Simulation summary

compound, space group, functional, remark, result, experimental value
HfZnAl, "Imma, #74", r2SCAN, the magnetic order is undecided, largest site-resolved magnetic moment 0.21 μB; spontaneous magnetization 0.00 T; magnitude of the spin polarization at the Fermi level 0.00 %; E(lowest non-FM order) − E(FM) -3 meV per magnetic atom, -
Gd2Mo3O12, "C2/c, #15", "r²SCAN+U+rVV10, at 300 K with vibrations", -, mean atomic volume at T = 300 K including lattice vibrations from r2SCAN with a Hubbard U correction 13.65 A^3/atom, "volume 13.74 Å³/atom (300 K, diffraction)"